When BiSCl (Pnma) is measured, the volume is 25.33 Å³/atom (diffraction) and the formation enthalpy is -0.7169 eV/atom (powder, 298 K, decomposition pressure measurements). GGA-PBE predicts that demicheleite-(Cl) (bismuth sulfochloride) (compare: mixture) has a PBE-optimized volume of 29.96 A^3/atom and a formation energy (DFT-PBE) of -0.680 eV/atom.